Simulation summary

| Crystal | Symmetry | System | Method | Remark | Calculated band gap [eV] | measured |
|---|---|---|---|---|---|---|
| monoclinic zirconia | - | -3.6% uniaxial deformation along [010], cell otherwise fixed | PBEsol0 | - | 6.28 | unstrained ZrO2 (P21/c): band gap 5.5 eV |
| Ge3 Mg4 N8 Si1 | P1 | - | HSEsol | - | 4.53 | - |
| Al1 Ga1 Hf4 N2 | P-6m2 | - | HSE06 | - | 0.00 | - |
| Ba2 S3 Sr1 | Immm | - | WC | - | 2.03 | - |
| double perovskite MgLa2GeO6 | - | - | evGW@r2SCAN | - | 8.45 | - |
| cobalt monoboride (CoB) | Cmcm | - | r2SCAN | - | 0.00 | CoB (Pnma): band gap 0 eV (a metal, no gap) |
| Al3 Ga3 In1 P4 Sb3 | Cm | +3% biaxial strain parallel to (001), zero out-of-plane strain | DSH | - | 0.96 | - |
| Ag2 La1 Zn4 | I4/mmm | - | HSEsol+SOC | - | 0.00 | - |
| magnesium nitride (Mg3N2) | R-3c | uniaxial strain ∥ [0001]: +0.5% | r2SCAN | - | 1.84 | unstrained Mg3N2 (Ia-3): band gap 2.8 eV |
| Al1 B1 In2 N4 | I-4 | uniaxial strain ∥ [110]: +2% | HSE06 | - | 2.47 | - |
| Al1 In2 N3 | I-4m2 | biaxial ε∥ = +1.5%, (001) plane | M06-HF | - | 7.76 | - |
| Nb5Cr | Cmmm | - | LDA (VWN) | - | 0.00 | - |
| Ge1 O7 Si1 Sn1 Zr1 | P1 | - | r2SCAN | - | 3.41 | - |
| orthorhombic perovskite strontium zirconate | Pnma | biaxial ε∥ = +1%, (001) plane | GW (G0W0 from r2SCAN) | - | 5.44 | - |
| BeZnSe2 | P-4m2 | +1% uniaxial strain along [001] | PBEsol | - | 2.32 | - |
| Au2 Cs2 Mg2 S1 Se3 | Cm | - | PBE0 | - | 3.76 | - |
| ilmenite cadmium metastannate | - | - | HSE06 | - | 2.84 | band gap 3.07 eV (ilmenite) |
| TiGa2Al3 | P-4m2 | - | LDA (VWN) | - | 0.00 | - |
| Zr2VC | P-6m2 | - | HISS | - | 0.00 | - |
| Ag4CuGaAs | P4/mmm | on the lattice of Pd4CuGaAs | HISS+SOC | - | 0.00 | - |
| Lu2PbI2 | R-3m | -2.25% biaxial strain in the (0001) plane | HSE06+D3(BJ) | doubtful: the gap is so narrow that the bands may be crossed or inverted | 0.06 | - |
| Al2SbBi | I-42d | - | HSE06 | - | 1.18 | - |
| L21 VFe2Si | - | external pressure of 7.5 GPa | r2SCAN | - | 0.00 | - |
| Hf1 Ni1 Si3 Zr1 | Amm2 | - | LDA | - | 0.00 | - |